Fe5Co2MnNi2 in P4/mmm, under uniaxial strain of -2% in the [100] direction; DFT (PBEsol); net spin moment: 1.88 μB/atom
InAlGa2O6 in R3; GLLB-SC (remark: doubtful); hole eff. mass (directional harmonic avg.): 1.828 m₀
KCaI3 in Pm-3m; DFT (PBEsol); cell volume per atom: 44.5 Å3/atom
wurtzite AlAs in P63mc; CHGNet 0.3.0 (machine-learned potential); minimum optical phonon frequency ω_min at the Γ point (imaginary modes negative): 51.40 cm⁻¹
Fe3Co2Pd7 in P-4m2; DFT (PBEsol); cell volume per atom: 13.3 Å3/atom
Hf2PtCu in P4/mmm; DFT-LDA; average Fermi velocity: 3.486 10⁵ m/s
TiHf2NbO8 in Cmm2; DFT (PBEsol); net spin moment: 0.08 μB/atom
WSiC2 in P3m1; DFT (PBEsol); minimum optical phonon frequency ω_min at the Γ point (imaginary modes negative): 54.26 cm⁻¹
InAl5As6 in Pmm2; GFN1-xTB (tight binding) (remark: without LO-TO splitting); highest Γ-point phonon frequency: 371 cm⁻¹
ZrHf5C6 in C2/m; MACE-MPA-0 (machine-learned potential); cell volume per atom: 12.7 Å3/atom
TiO2 in P42/mnm, using the SnO2 cell parameters; DFT (PBEsol); θD^el: 642.2 K [expt.: unstrained TiO2 (P42/mnm): Debye temperature 781 K (from elastic constants, from Voigt-Reuss-Hill speeds of measured elastic constants)]
Ge2HfSiN4O2 in P1, under uniaxial strain of -1% in the [010] direction; DFT (PBEsol); effective mass of electrons: 0.44 m₀
ilmenite-type LiNbO3 in R-3; r2SCAN meta-GGA; energy per atom referenced to the R-3c structure: -1.26 meV/atom
NbW2MoSe8 in Pmm2, under uniaxial strain of +2% in the [001] direction; rev-vdW-DF2; distance from Se to its farthest first-shell neighbor: 2.612 angstrom; mean lateral strain ε_lat: -0.417 %
Sn5Si3 in P3m1, -1.5% biaxial strain in the (0001) plane; GFN1-xTB (tight binding); cell volume per atom: 28.6 Å3/atom
KYS2 in R-3m, +3% [1-100] uniaxial strain, lateral dimensions fixed; DFT (PBE); minimum optical phonon frequency ω_min at the Γ point (imaginary modes negative): 90.48 cm⁻¹; average high-frequency dielectric constant: 4.726; static refractive index n(0) averaged over directions: 2.174
HfZrSn4S12, sheet, +4% uniaxial strain along a shortest lattice vector; LAK; VBM depth below vacuum: 7.32 eV
PtAl3 in R-3m; DFT (PBEsol); cell volume per atom: 15.6 Å3/atom
IrAgCd4In2 in R3m; DFT (PBEsol); cell volume per atom: 19.0 Å3/atom
HgZnSe2 in P63mc; r2SCAN meta-GGA; calculated bandgap energy: 0.26 eV
Ga3AlO6 in Cm; MACE-MPA-0+D3(BJ) (machine-learned potential); cell volume per atom: 10.3 Å3/atom
SnSi5C4Ge2 in P3m1, under uniaxial strain of +2.4% in the [1-100] direction; DFT-LDA; calculated bandgap energy: 0.00 eV
tetragonal PbTiO3 in P4mm, under uniaxial strain of -1.6% in the [110] direction; GW (G0W0@LDA); calculated minimum direct energy gap: 4.139 eV
Te2SeO9 in P-3m1, on the lattice of Te2MoO9; DFT (PBE); mean nearest-neighbour distance: 1.878 angstrom; average Se-site bond length (6 nearest neighbors): 1.844 angstrom